Y₃Ru₂Pb (space group #123) by PET-OMat-S (machine-learned potential) (remark: without LO-TO splitting) => highest optical phonon frequency at Γ 208 cm⁻¹
KIF₆ (space group #166) by PET-MAD-S 1.6 (machine-learned potential) (remark: without LO-TO splitting) => highest optical phonon frequency at Γ 586 cm⁻¹
Cs₂AgBiBr₆ (space group #225), biaxially strained by +2.4% in the (001) plane by GGA-PBEsol (remark: without LO-TO splitting) => highest optical phonon frequency at Γ 171 cm⁻¹; vs expt.: unstrained Cs2AgBiBr6 (Fm-3m): highest zone-centre phonon = 177.3 cm⁻¹ (single crystal, multi-wavelength Raman spectroscopy)
AgAl₃P₂Se₂ (space group #115) by PET-OMat-S (machine-learned potential) (remark: without LO-TO splitting) => highest optical phonon frequency at Γ 440 cm⁻¹
Ti₄B₂SnPb (space group #10) by MACE-MPA-0 (machine-learned potential) (remark: without LO-TO splitting) => highest optical phonon frequency at Γ 520 cm⁻¹
Sc₂InSe (space group #194) by GGA-PBEsol (remark: without LO-TO splitting) => highest optical phonon frequency at Γ 276 cm⁻¹
Mg2CuAlS4 (space group I-42m) by PET-OMat-S (machine-learned potential) (remark: without LO-TO splitting) => highest optical phonon frequency at Γ 411 cm⁻¹
C₄H₁₁NO₂ (space group #14) by rVV10 (remark: without LO-TO splitting) => highest optical phonon frequency at Γ 3376 cm⁻¹
InCu₂Sn₄ (space group #166) by PET-OMat-S (machine-learned potential) (remark: without LO-TO splitting) => highest optical phonon frequency at Γ 140 cm⁻¹
Cu₃In₂Sn₃ (space group #166) by HSE06 (remark: doubtful: it relaxed to a cell whose proportions differ from the given one's by over 8%; without LO-TO splitting) => highest optical phonon frequency at Γ 218 cm⁻¹
Li₉Mg₂GeO₃ (space group #164) by GGA-PBEsol (remark: without LO-TO splitting) => highest optical phonon frequency at Γ 569 cm⁻¹
BaSBr (space group Immm) by PET-OMAD-S (machine-learned potential) (remark: without LO-TO splitting) => highest optical phonon frequency at Γ 484 cm⁻¹
Tl2SnBr6 (space group Fm-3m) by GGA-PBEsol (remark: without LO-TO splitting) => highest optical phonon frequency at Γ 214 cm⁻¹
Y₃CuAg₂Sn₃ (space group #189) by PET-MAD-S 1.6 (machine-learned potential) (remark: without LO-TO splitting) => highest optical phonon frequency at Γ 165 cm⁻¹
Hg₂CdSn₂S₅ (space group #160) by SevenNet-0 (machine-learned potential) (remark: without LO-TO splitting) => highest optical phonon frequency at Γ 236 cm⁻¹
Hg₄Se₃Te (space group #160) by Stillinger-Weber (force field) (remark: without LO-TO splitting) => highest optical phonon frequency at Γ 212 cm⁻¹
Au2NiSn (space group P4/mmm) by HSE12s (remark: without LO-TO splitting) => highest optical phonon frequency at Γ 177 cm⁻¹
LiTbNiSn (space group F-43m) by PET-OMat-S (machine-learned potential) (remark: without LO-TO splitting) => highest optical phonon frequency at Γ 355 cm⁻¹
15R-ZnS by GGA-PBEsol (remark: without LO-TO splitting) => highest optical phonon frequency at Γ 338 cm⁻¹; vs expt.: ZnS (F-43m): highest zone-centre phonon = 277 cm⁻¹ (Raman scattering at room temperature)
Ge₄STe₃ (space group #160) by SevenNet-0 (machine-learned potential) (remark: without LO-TO splitting) => highest optical phonon frequency at Γ 193 cm⁻¹
Y₃CoInS₇ (space group #173) by SevenNet-0 (machine-learned potential) (remark: without LO-TO splitting) => highest optical phonon frequency at Γ 341 cm⁻¹
Na2InBO4 (space group I-4) by GGA-PBEsol (remark: without LO-TO splitting) => highest optical phonon frequency at Γ 839 cm⁻¹
Na₃PuO₄ (space group #69), biaxially strained by +3.6% in the (001) plane by PET-OMat-S (machine-learned potential) (remark: without LO-TO splitting) => highest optical phonon frequency at Γ 589 cm⁻¹
HgCd₄Te₅ (space group #160) by LDA (remark: without LO-TO splitting) => highest optical phonon frequency at Γ 167 cm⁻¹
CH₃SiNO (space group #62), at p = 6 GPa by MACE-MPA-0+D3(BJ) (machine-learned potential) (remark: without LO-TO splitting) => highest optical phonon frequency at Γ 2441 cm⁻¹
Li₂NbVSe₄ (space group #187) by r²SCAN (remark: without LO-TO splitting) => highest optical phonon frequency at Γ 400 cm⁻¹
MgZnSi (space group #194) by PET-OMat-S (machine-learned potential) (remark: without LO-TO splitting) => highest optical phonon frequency at Γ 352 cm⁻¹
PdNiCu₃ (space group #15) by GGA-PBEsol (remark: without LO-TO splitting) => highest optical phonon frequency at Γ 275 cm⁻¹
C₆H₆N₂O₂Te (space group #2), at p = 0.5 GPa by rVV10 (remark: without LO-TO splitting) => highest optical phonon frequency at Γ 3331 cm⁻¹
Co5Hg (space group Cmmm) by MACE-MPA-0 (machine-learned potential) (remark: without LO-TO splitting) => highest optical phonon frequency at Γ 220 cm⁻¹
TiRhP (space group Pnma) by GGA-PBEsol (remark: without LO-TO splitting) => highest optical phonon frequency at Γ 442 cm⁻¹
TaRh (space group #65) by PET-MAD-S 1.6 (machine-learned potential) (remark: without LO-TO splitting) => highest optical phonon frequency at Γ 203 cm⁻¹